First-principles data

MACE-MPA-0 (machine-learned potential) gives orthorhombic Au1 Cu1 Y4 Zn2 in Pmm2 a B0 of 66 GPa.

HSE06 gives hexagonal In2 Ru1 Zr6 in P-62m a B0 of 104 GPa.

PBEsol predicts that orthorhombic Mo6 Ta5 W1 in Immm has a B0 of 257 GPa.

r2SCAN+rVV10 gives HfVS2Se2 in P-3m1 a B0 of 37 GPa.

PET-OMAD-S (machine-learned potential) gives tetragonal Al2 Au5 Ca2 in P4/mmm a B0 of 81 GPa.

SevenNet-l3i5 (machine-learned potential) predicts that rock-salt YSe in Fm-3m has a B0 of 77 GPa. As measured, it has a bulk modulus of 82 GPa (powder, high-pressure energy-dispersive XRD).

r2SCAN gives tetragonal Hf1 Ir1 in P4/mmm (on the lattice of NbIr) a B0 of 306 GPa.

r2SCAN predicts that monoclinic Cu2 Ni1 Sn4 in C2/m has a B0 of 90 GPa.

BEEF-vdW gives V7Ir in Im-3m a B0 of 211 GPa.

PET-OMat-S (machine-learned potential) gives VAl12 in Im-3 a B0 of 79 GPa.

PET-OMat-S (machine-learned potential) gives Na2CoS2 in Ibam a B0 of 32 GPa.

PET-OMat-S (machine-learned potential) predicts that tetragonal B1 C1 Co2 In2 Rh4 in I4/mmm has a B0 of 191 GPa.

r2SCAN predicts that Ag2NiAl4 in R-3m has a B0 of 115 GPa.

optPBE-vdW predicts that Ag3NO4 in P-43m has a B0 of 82 GPa.

SevenNet-0+D3(BJ) (machine-learned potential) predicts that monoclinic Br8 C10 N2 in P2_1/c has a B0 of 13 GPa.

HSE06 gives rhombohedral B2 W1 in R-3m a B0 of 333 GPa. In experiments on B2 W1 (P63/mmc), the bulk modulus is 349 GPa (powder, ultrasonic).